Computed values

crystal; space group; system; functional; remark; result; expt.
CuPt2O3; C2/m; -; r²SCAN; -; E_form -0.56 eV/atom; -
TlSr2RhNb2O9; P-3m1; -; HSE06; -; computed band gap 2.92 eV; -
Li3Al3Sb4; P-42m; (101) surface; r2SCAN+rVV10; may be polar; surface energy σ 0.63 J/m²; -
Pb6YTe7; R-3; (3-1-21) face; r2SCAN+rVV10; -; work function Φ 3.93 eV; -
Bi5CuMo4O20; C2/c; (112) face, on: cation; r²SCAN; with the H2O split; adsorption energy of H2O at a cation site -1.24 eV; -
SrSi4O9; C2; -; r²SCAN; -; computed lowest direct bandgap 5.50 eV; -
PaCu2As2; C2/m; -; r2SCAN+rVV10; -; magnetization M 0.19 μ_B/atom; -
Bi3Sc2IrO9; P-3; -; HSE06+D3; -; "computed lowest direct bandgap 2.62 eV; computed band-gap energy (incl. SOC) 2.21 eV; volumetric mass density 7.91 g/cm³; formation energy with respect to competing phases 110 meV/atom"; -
HfAs2O7; C2; -; r²SCAN; -; volume 14.1 Å^3/atom; -
Ni3In2Ge; P6/mmm; (10-11) surface; the study of adsorption in HSE06 (starting from r2SCAN's structures); -; "Ead of H using HSE06 -0.20 eV; Ead of S using HSE06 -0.91 eV; E_ads(H) − E_ads(S) (HSE06) 0.71 eV"; -
AgCuI2; I-42d; (103) face; r2SCAN+rVV10; perhaps lowered by a distortion; surface energy σ 0.27 J/m²; -
Rh7Au5Be10; Amm2; (001) surface; r²SCAN; on the RhAu side of (001), with the saddle 0.67 eV below the gas; activation barrier Ea for dissociative adsorption of H2(g) calculated with the r2SCAN functional 0 eV; -
ordered Ba1.5Sr0.5In2O5; P42/mmc; (110) face; r²SCAN; -; surface energy σ 0.98 J/m²; -
WB2; Pmmn; (110) face; r²SCAN; -; surface energy σ 2.76 J/m²; -
Mg9Zn2O10(OH)F; R-3m; -; r2SCAN+rVV10; -; E_form -2.73 eV/atom; -
V2Re; I4/mmm; (102) face; LDA; -; surface energy σ 3.76 J/m²; -
LiScRuTe; F-43m; -; HSE06; -; "computed lowest direct bandgap 0.80 eV; computed band-gap energy (incl. SOC) 0.66 eV"; -
CsTi7Bi3; P-3m1; -; r2SCAN+rVV10; -; E_form -0.24 eV/atom; -
VNiPt; Ama2; (010) surface; r²SCAN; -; work function Φ 4.89 eV; -
Mn4Co5Sb4; I4/m; -; r²SCAN; -; incompressibility 54 GPa; -
Ba15PbThSn15O48; P1; -; B3LYP; -; E_form -2.29 eV/atom; -
RbBaTaO4; P4/nmm; -; HSE06; -; computed lowest direct bandgap 3.76 eV; -
Ti12Co14Al33; P4/mmm; hydrogen interstitial (H_i); r²SCAN; -; "H–host binding energy for a single guest atom 0.14 eV; volume change on inserting one H atom 2.4 Å³; change in total cell magnetisation on addition of one hydrogen atom 0.63 Bohr magnetons"; -
antifluorite K2O; -; -; r²SCAN; -; volume 21.5 Å^3/atom; volume = 22.22 Å³/atom (diffraction)